Simulation summary

Task: estimate the r2SCAN result for Ru₂Rh (Cm).
Answer: average volume per atom 13.6 Å³/atom

Task: estimate the r2SCAN result for RbNaCa₂Nb₄O₁₃ (P4/mmm).
Answer: average volume per atom 13.9 Å³/atom

Q: What does r2SCAN+rVV10 give for BaSrTiSe4 (P21/m)?
A: The average volume per atom is 29.9 Å³/atom.

Q: What does r2SCAN give for Ti₁₀CuSn₇ (P3̄1m)?
A: The average volume per atom is 18.3 Å³/atom.

Q: What does r2SCAN give for CuAlSe₂ (R3m)?
A: The average volume per atom is 21.8 Å³/atom.
Measurements on CuAlSe2 (I-42d) find a volume of 21.54 Å³/atom (diffraction).

Q: What does r2SCAN give for Y₅In₄ (P6₃/mcm)?
A: The average volume per atom is 27.8 Å³/atom.

Task: estimate the r2SCAN result for CaEu(OH)₂I₂ (Cm).
Answer: average volume per atom 22.1 Å³/atom

Task: estimate the r2SCAN result for Sr2ScOsO6 (P21/c).
Answer: average volume per atom 12.8 Å³/atom